DFT results

formula, symmetry, case, measured, theory, remark, result
In2KCsO2, Cm, shear strain of +2.4% between the [001] and [010] directions, -, r²SCAN, -, lowest optical phonon at the zone centre (negative if imaginary) 54.19 cm⁻¹
PtGe2, Pnnm, +2.4% uniaxial strain along [001], "unstrained PtGe2 (Pnnm): band gap = 0 eV (metallic, no gap)", HSE12, -, calculated band gap 0.00 eV
VCo, P21/m, -, -, r²SCAN, -, density of states within about 0.2 eV of the Fermi level 0.871 states/eV per atom; mean Fermi velocity 3.065 10⁵ m/s
mitrofanovite Pt3Te4, -, -, "a = 3.99, c = 35.4 Å (trigonal layered mitrofanovite, single crystal, hexagonal setting, synchrotron X-ray diffraction)", rVV10, -, density 10.44 g/cm³; mean distance to the nearest neighbour 2.773 Å; lattice constant a 4.016 Å; lattice constant c 37.42 Å; mean distance from the Pt site to its 6 nearest neighbours 2.805 Å
AgKO2, C2/c, "+1.5% biaxial strain in (001), no Poisson relaxation", -, r²SCAN, -, "energy relative to the unstrained cell 1.605 meV/atom; mean in-plane stress, positive in tension 0.836 GPa"
GaAlNP, Cc, -, -, r²SCAN, -, lattice constant a 7.015 Å; lattice constant b 7.012 Å; lattice constant c 5.965 Å; density 3.930 g/cm³; mean distance to the nearest neighbour 2.043 Å; β of the conventional cell 125.3 °
Al2Co3Ti, P4/mmm, -, -, DFT-LDA, -, net magnetic moment 0.00 μB/atom
Hg3MgS3Se, R3m, -, -, PET-OMAD-S (machine-learned potential), -, bulk modulus 55 GPa
TaW3, Immm, -, -, LAK, doubtful: it includes the strain energy of another functional's geometry, formation energy -0.07 eV/atom
YLaO3, P-3m1, pressurized to 7.5 GPa, -, GGA-PBEsol, -, lowest optical phonon at the zone centre (negative if imaginary) 84.95 cm⁻¹; mean lattice thermal conductivity at 300 K 6.422 W/(m K); lattice thermal conductivity across the c axis at 300 K 6.256 W/(m K); lattice thermal conductivity along the c axis at 300 K 6.755 W/(m K); mean lattice thermal conductivity at 300 K with a single isotope of each element 6.424 W/(m K)
Sn3P4, P-43m, -, -, r²SCAN, -, calculated smallest direct gap 1.174 eV
Ca2ScNbO6, Fm-3m, -, -, DFT-LDA, -, mean electron effective mass 0.55 m_e
Cs3AgTe, P63/m, -0.5% uniaxial strain along [0001], -, SevenNet-0 (machine-learned potential), -, "energy relative to the unstrained cell 0.101 meV/atom; uniaxial stress, positive in tension -0.125 GPa"
NaBrF2, P63/mmc, uniaxially strained by -0.5% along [0001], -, BEEF-vdW, -, "energy relative to the unstrained cell 0.131 meV/atom; uniaxial stress, positive in tension -0.306 GPa"
GdTaO4, P2/c, -2% biaxial strain in the (001) plane, -, PET-OMat-S (machine-learned potential), without LO-TO splitting, highest zone-center phonon frequency 797 cm-1
BeMg3S2Se2, R3m, -, -, DFT-LDA, -, hole mass (harmonic mean over directions) 0.569 m_e; shear modulus (Hill average) 16.68 GPa; Young's modulus (Hill average) 45.79 GPa; elastic constant C11 81.78 GPa; elastic constant C12 45.99 GPa
NbCsO3, P4mm, lattice fixed to that of TlNbO3, -, HSE, -, calculated smallest direct gap 4.152 eV
Al3BP3As, Pmm2, -, -, GFN1-xTB (tight binding), -, lowest optical phonon at the zone centre (negative if imaginary) 65.93 cm⁻¹
CdAuBaGe2, I-4m2, -, -, BLYP, doubtful: it includes the strain energy of another functional's geometry, formation energy -0.38 eV/atom
InGaS2, R3m, -, -, MACE-MPA-0 (machine-learned potential), -, volume 22.6 Å³/atom
Co2Cd2Ge, P-3m1, -, -, rMS-RPBEl, -, formation energy 0.10 eV/atom
MgBa2Se2I2, I4/mmm, lattice fixed to that of Ba2MgS2I2, -, HSE06+BSE, -, refractive index at 589 nm with excitons 2.471
Nb3Se2Te4, P3m1, -, -, optB88-vdW, without LO-TO splitting, highest zone-center phonon frequency 258 cm-1
NaLiSO4, I-4, -, -, HSE, -, calculated band gap 7.45 eV
Co2Si3, P-3m1, -, -, OFR2, -, density of states within about 0.2 eV of the Fermi level 0.307 states/eV per atom
MgCdTe2, P-4m2, +2.4% biaxial strain in the (001) plane, -, SG4, -, calculated band gap 1.34 eV
GaInLi2Te4, I-4, -, -, PET-OMat-S (machine-learned potential), -, elastic constant C44 16.76 GPa; Poisson's ratio (Hill average) 0.289; longitudinal speed of sound in a polycrystal 3.005 km/s; transverse speed of sound in a polycrystal 1.636 km/s; elastic Debye temperature 170.3 K
In2Ag, R-3m, -, -, GGA-PBEsol, -, formation energy 0.05 eV/atom
wurtzite ZnTe, P63mc, -, "ZnTe (P63mc): band gap = 2.3 eV (nanostructure, micro-photoluminescence of single nanowires at room temperature)", M11-L, -, calculated band gap 2.32 eV
half-Heusler IrTaGe, -, biaxially strained by +0.8% in the (110) plane, -, r²SCAN, -, density 13.67 g/cm³; mean distance to the nearest neighbour 2.593 Å; shortest distance from Ta to its first shell of neighbours 2.593 Å; longest distance from Ta to its first shell of neighbours 2.608 Å; strain normal to the (110) plane -0.714 %
Al4N3Sb, Pmm2, lattice fixed to that of Al4N3As, -, HSE, -, calculated band gap 0.00 eV
BaIn2O4, Fd-3m, -, "BaIn2O4 (monoclinic, P21/c): band gap = 2.8 eV (powder, diffuse reflectance)", r²SCAN+D3(BJ), -, calculated band gap 2.18 eV